Simulation summary

Compound  Symmetry  Case  experiment  Method  Remark  Result
GdMnCu4Pb intermetallic  Pnma  -  -  PBE+U  -  V/N 16.9 A^3/atom
WC-type WN  -  -  -  PBE  -  lowest optical-branch frequency at the BZ center (negative for an imaginary mode) 451.7 cm-1
Ta4AlTe4Se4  F-43m  -  -  PET-MAD-S 1.6 (machine-learned potential)  -  polycrystalline longitudinal sound velocity 3.141 km/s; aggregate shear-wave velocity VS 1.471 km/s; θD from elastic constants 167.1 K
Ti2HfCN2  Immm  -2.4% (100) biaxial strain  -  PBEsol  -  largest N–ligand distance in the first coordination shell 2.180 angstrom; (100) out-of-plane strain 1.404 %
W2Mo2S7Te  P3m1  -  -  PET-OMAD-S+D3(BJ) (machine-learned potential)  -  lowest optical-branch frequency at the BZ center (negative for an imaginary mode) 22.74 cm-1
AuBi  P4/mmm  -  -  PBE+D3(BJ)  -  electronic density of states near the Fermi level (within about 0.4 eV) 0.425 states/eV per atom; frequency of the highest optical mode at Γ in the computed cell 94.91 cm-1
La2Se2HI  Pmm2  -  -  PBE+D3(BJ)  -  computed band gap 0.20 eV
Sn3Ge3N8  R3  -0.8% biaxial strain in the (0001) plane  -  PBEsol  -  (0001) out-of-plane strain 0.375 %
WO3  Pm-3m  -4.5% uniaxial strain along [001]  -  vdW-DF-cx  -  strain energy Es 67.09 meV per atom; longitudinal stress in uniaxial tension (+) or compression (−) -36.55 GPa
titanium niobium nitride TiNbN2  P4/mmm  +0.5% uniaxial deformation along [110]  -  r2SCAN  -  electronic density of states near the Fermi level (within about 0.2 eV) 0.442 states/eV per atom; avg. Fermi velocity vF 8.232 10⁵ m/s
Ag  -  -  volume 17.05 Å³/atom (293 K, diffraction)  SCAN  -  V/N 17.0 A^3/atom
Cs2ClBr  C2/m  +1.6% biaxial strain in the (001) plane, other dimensions held  -  HSE06@PBE  -  computed band gap 5.47 eV
W3MoC4  Amm2  +2.25% uniaxial strain along [100], other dimensions held  -  PW91  -  computed band gap 0.00 eV
Li2AgIn intermetallic  Fm-3m  -  -  rVV10  -  electronic density of states near the Fermi level (within about 0.2 eV) 0.324 states/eV per atom; avg. Fermi velocity vF 10.57 10⁵ m/s; arithmetic mean of the Voigt and Reuss shear moduli 17.40 GPa; polycrystalline Young's modulus (Hill) 45.24 GPa; c11 45.98 GPa; c12 33.51 GPa
RbInSiO4  P6_3  -  -  r2SCAN  -  me* 0.48 m_0
potassium tantalum niobium oxide K2TaNbO6  P4/mmm  -  -  r2SCAN+D3(BJ)-ATM  doubtful  direction-averaged hole mass mh (harmonic mean) 1.467 m_0
Cu  -  -  volume 11.60 Å³/atom (diffraction)  optB86b-vdW  -  V/N 11.7 A^3/atom
3C-GeC  -  +3% (001) biaxial strain  -  PBEsol  -  static dielectric constant 11.5
cubic HfO2  Fm-3m  -  HfO2 (phase not stated): formation enthalpy -1140 kJ/mol  MACE-MPA-0 (machine-learned potential)  -  ΔHf -3.66 eV/atom
SnSi4C5  P3m1  -  -  GFN1-xTB (tight binding)  -  me* 0.59 m_0
Al4NPAs2  Cm  (001) biaxial strain, ε∥ = +3%, ε⊥ = 0  -  PBEsol  -  strain energy Es 19.33 meV per atom; mean in-plane normal stress in the tension-positive convention 5.241 GPa
Fe6CoPt5 intermetallic  P4/mmm  -  -  PBE  -  electronic density of states near the Fermi level (within about 0.4 eV) 0.772 states/eV per atom; spin polarization ratio near the Fermi energy -45.72 %; maximum atom-resolved spin moment 2.911 μ_B
magnesium tin oxide Mg3Sn2O5  I4/mmm  -  -  SevenNet-l3i5 (machine-learned potential)  doubtful: it relaxed to a cell whose proportions differ from the given one's by over 8%; without LO-TO splitting  highest-frequency Γ mode without LO–TO splitting 528 cm-1
SnGeTe2  C2/m  ordered C2/m structure  -  PBE  -  V/N 30.2 A^3/atom